First-principles data

With DFT (r2SCAN), we obtain for rhombohedral KSbF6 (R-3m, rhombohedral) a mean atomic volume of 15 Å³ per atom. With DFT (r2SCAN), we obtain for SrPt3Au2 (P6/mmm) a mean atomic volume of 20 Å³ per atom. With DFT (r2SCAN), we obtain for rhombohedral Sn2Ni4MgLu (R-3m, rhombohedral) a mean atomic volume of 15 Å³ per atom. With DFT (PBE), we obtain for LiCdRe3N6 (R3) a mean atomic volume of 11 Å³ per atom. Calculations on TiNbCl6 (Fdd2) with DFT (PBE) yield a mean atomic volume of 25 Å³ per atom. Calculations on trigonal Cu3MgO6H6Cl2 (P-3m1, trigonal) with r2SCAN+rVV10 yield a mean atomic volume of 11 Å³ per atom. Experiment gives Cu3MgO6H6Cl2 (P-3m1) a volume of 10.88 Å³/atom (293 K, diffraction). With r2SCAN+rVV10, we obtain for double perovskite CeNaCs2Cl6 a mean atomic volume of 32 Å³ per atom. With DFT (r2SCAN), we obtain for orthorhombic CdNi4P3 (Imm2, orthorhombic) a mean atomic volume of 13 Å³ per atom. With DFT (r2SCAN), we obtain for orthorhombic VK2AsO5 (Pmc2_1, orthorhombic) a mean atomic volume of 17 Å³ per atom. With DFT (r2SCAN), we obtain for trigonal Nb2TiEuN4 (P-3m1, trigonal) a mean atomic volume of 11 Å³ per atom. Calculations on orthorhombic OsLaAs2 (Pmma, orthorhombic) with DFT (r2SCAN) yield a mean atomic volume of 22 Å³ per atom. With DFT (r2SCAN), we obtain for orthorhombic B4O5F2 (Pnma, orthorhombic) a mean atomic volume of 9 Å³ per atom. Calculations on LiHS (I222) with DFT (r2SCAN) yield a mean atomic volume of 16 Å³ per atom. Experiment gives LiHS (Ama2) a volume of 15.90 Å³/atom (diffraction). With DFT (r2SCAN), we obtain for A-site-ordered perovskite V4Cu3AgO12 a mean atomic volume of 10 Å³ per atom. In the lab, it shows a volume of 9.64 Å³/atom (300 K, diffraction). Calculations on hexagonal Mn2VSb3 (P6_3/mmc, hexagonal) with DFT (r2SCAN) yield a mean atomic volume of 21 Å³ per atom. Calculations on orthorhombic Fe3Se4 (Pmm2, orthorhombic) with DFT (r2SCAN) yield a mean atomic volume of 24 Å³ per atom. When Fe3Se4 (C2/m) is measured, the volume is 17.70 Å³/atom (diffraction). With r2SCAN+U, we obtain for monoclinic CoMg5O6 (C2/m, monoclinic) a mean atomic volume of 9 Å³ per atom. With r2SCAN+U, we obtain for cubic MnCsF6 (Pa-3, cubic) a mean atomic volume of 17 Å³ per atom. Calculations on monoclinic K2CN2 (C2/m, monoclinic) with r2SCAN+rVV10 yield a mean atomic volume of 18 Å³ per atom. With DFT (r2SCAN), we obtain for orthorhombic CrK2S2 (Ibam, orthorhombic) a mean atomic volume of 27 Å³ per atom. With DFT (r2SCAN), we obtain for WCrSr2O6 double perovskite (I4/m, tetragonal) a mean atomic volume of 12 Å³ per atom. Calculations on monoclinic InNaSi2O6 (C2/c, monoclinic) with hybrid DFT (HSE06) yield a mean atomic volume of 12 Å³ per atom. Experimentally, it has a volume of 11.59 Å³/atom (diffraction). With r2SCAN+rVV10, we obtain for BeMnI (P-3m1) a mean atomic volume of 20 Å³ per atom. Calculations on NiPd6Zn2Tl (P4/nmm) with DFT (r2SCAN) yield a mean atomic volume of 15 Å³ per atom. With DFT (r2SCAN), we obtain for LaMgCo4 (P63mc) a mean atomic volume of 16 Å³ per atom. With r2SCAN+rVV10, we obtain for Na2WTcO6 (P21/c) a mean atomic volume of 11 Å³ per atom. Calculations on rhombohedral YGdN2 (R-3m, rhombohedral) with DFT (PBE) yield a mean atomic volume of 15 Å³ per atom. Calculations on monoclinic La2O5C (C2, monoclinic) with r2SCAN+rVV10 yield a mean atomic volume of 14 Å³ per atom. Calculations on LaOSe (I4/mmm) with DFT (PBE) yield a mean atomic volume of 23 Å³ per atom. Calculations on hexagonal AgI (P6_3/mmc, hexagonal) with r2SCAN+D4 yield a mean atomic volume of 29 Å³ per atom. As measured, AgI (P6mm) has a volume of 34.45 Å³/atom (diffraction). With r2SCAN+U, we obtain for SrNiF5 (C2/c) a mean atomic volume of 15 Å³ per atom. With DFT (r2SCAN), we obtain for trigonal Tl4CsBrCl4 (P-3m1, trigonal) a mean atomic volume of 36 Å³ per atom.